Simulation summary

Formula	Space group	Case	Functional	Remark	Result	expt.
Co2AgAl	P3m1	-	WC	-	magnetization M 0.8 Bohr magnetons per atom	-
Rb4Pt2S2TeSe	Cm	-	DFT-r2SCAN	-	lowest zone-center optical phonon frequency (negative if imaginary) 45.59 cm^-1	-
trigonal MoV5	P-3m1	+1.2% (0001) biaxial strain	OFR2	-	atomic volume 14 Å3/atom	-
trigonal Mo5W4	P-3m1	-	PET-MAD-S 1.6 (machine-learned potential)	-	lowest zone-center optical phonon frequency (negative if imaginary) 98.22 cm^-1	-
rhombohedral Br6Li2NaSb	R-3	-	PET-OMat-S (machine-learned potential)	-	Voigt–Reuss–Hill shear modulus 6.57 GPa; polycrystalline Young's modulus (Hill) 16.79 GPa; stiffness matrix element C11 30.98 GPa; stiffness matrix element C12 10.51 GPa; stiffness matrix element C13 6.09 GPa; stiffness matrix element C33 14.82 GPa	-
orthorhombic BGaIn2P3Sb	Amm2	-	DFT-PBEsol	-	enthalpy of formation 0.0 eV per atom	-
rhombohedral ordered K0.5Na0.5SnBr3	R3	-	TASK	-	calculated electronic band gap 3.6 eV	-
tetragonal Co2Si2Ti	I4/mmm	in the unit cell of Co2HfSi2	PBEsol+DMFT	-	largest long-lived d-shell local moment in the paramagnetic state 0.177 Bohr magnetons; largest instantaneous d-shell magnetic moment 1.631 Bohr magnetons; quasiparticle mass renormalisation 1.290	-
Ga3Al2P2Bi3	R3m	-	DFT-PBEsol	-	K_0 53 GPa	-
orthorhombic La3O2Sn	Fmmm	-	SevenNet-0 (machine-learned potential)	-	atomic volume 23 Å3/atom	-
hexagonal ordered Mg2CuSn0.5Ge0.5	P-6m2	-	DFT-HSE06	-	mean density of states in a window of roughly ±0.2 eV centred on E_F 0.274 states/eV per atom	-
tetragonal BCaNPt	P4/nmm	in the unit cell of CaNiBN	DFT (LDA)	-	mean density of states in a window of roughly ±0.2 eV centred on E_F 0.107 states/eV per atom	-
HgO2	Pa-3	at 15 GPa	BEEF-vdW	-	mean density of states in a window of roughly ±0.4 eV centred on E_F 0.222 states/eV per atom	-
tetragonal AgCu5Ru2	P4/mmm	-	DFT-PBEsol	-	lowest zone-center optical phonon frequency (negative if imaginary) -53.62 cm^-1	-
Nb3ReS8	R3m	-	rVV10	-	lowest zone-center optical phonon frequency (negative if imaginary) 122.8 cm^-1	-
triclinic C4CsN3	P-1	-	AM05	-	CBM effective mass 5.09 m_0	-
KTlZn2F6	Fm-3m	-	DFT-PBEsol	-	K_0 83 GPa	-
rhombohedral AgInTe2	R3m	-	DFT-PBEsol	-	enthalpy of formation -0.2 eV per atom	AgInTe2 (I-42d): formation enthalpy -123 kJ/mol
orthorhombic AuTa2Zn	Cmm2	-	DFT-r2SCAN	-	mean density of states in a window of roughly ±0.2 eV centred on E_F 0.566 states/eV per atom; average Fermi velocity 5.017 10⁵ m/s; free-carrier plasma energy averaged over all directions 5.414 eV; direction-averaged resistivity scaling figure of merit (ρ_0λ) 10.64 10⁻¹⁶ Ω m²	-
rhombohedral AlAsGa4N4	R3m	-	PET-OMAD-S (machine-learned potential)	-	stiffness matrix element C44 51.45 GPa; isotropic Poisson ratio (VRH) 0.319; calculated Vickers hardness (empirical relation) 8.663 GPa; longitudinal sound velocity v_l (polycrystalline) 6.221 km s⁻¹; polycrystalline transverse sound velocity 3.206 km s⁻¹; Debye temperature from elastic constants 454.6 K	-
Li3IrO4	Cmmm	-	vdW-DF2	not the ground state	magnetization M 0.2 Bohr magnetons per atom	-
trigonal MoTa5	P-3m1	-	EAM (force field)	-	K_0 203 GPa	-
orthorhombic Al3As2P	Imm2	-	GFN1-xTB (tight binding)	-	atomic volume 22 Å3/atom	-
VRuF6	R-3	-	DFT-r2SCAN	-	enthalpy of formation -2.6 eV per atom	-
rhombohedral CuEu2Zn	R3m	-	rVV10	-	average Fermi velocity 2.048 10⁵ m/s; near-E_F spin polarization 48.82 %; Voigt–Reuss–Hill shear modulus 9.60 GPa; polycrystalline Young's modulus (Hill) 25.55 GPa; stiffness matrix element C11 51.08 GPa; stiffness matrix element C12 28.97 GPa	-
triclinic Al2CuSeTe3	P1	-	DFT (LDA)	-	mean density of states in a window of roughly ±0.2 eV centred on E_F 0.609 states/eV per atom	-
zircon LuO4V	-	uniaxially strained by -1.2% along [001]	DFT-r2SCAN	without LO-TO splitting	top zone-centre optical mode 927 cm^-1	unstrained LuO4V (I41/amd): highest zone-centre phonon 899 cm⁻¹ (Raman)
tetragonal KLiMgTe2	I-4m2	-	SCAN+rVV10	-	enthalpy of formation -1.2 eV per atom	-
cubic RhZn7	Fm-3m	-	DFT-r2SCAN	doubtful	mean density of states in a window of roughly ±0.2 eV centred on E_F 0.304 states/eV per atom	-
TeO2	C2	-	HSE06+BSE	-	index of refraction n at a wavelength of 589 nm accounting for electron-hole attraction 2.401	TeO2 (phase not stated): refractive index 2.35 (visible)
rhombohedral Se2SnZn	R3m	-	r2SCAN0	-	calculated electronic band gap 1.8 eV	-
alpha-cristobalite-like CO2	-	-	DFT-r2SCAN	-	D_calc 3.251 g cm⁻³; nearest-neighbor distance averaged over all atoms 1.368 Å; lattice constant a 4.021 Å; length of lattice vector c 5.561 Å; mean distance d_avg of the 4 nearest atoms from the C site 1.391 Å	CO2 (solid, Pa-3): density 1.565 g/cm³ (193 K)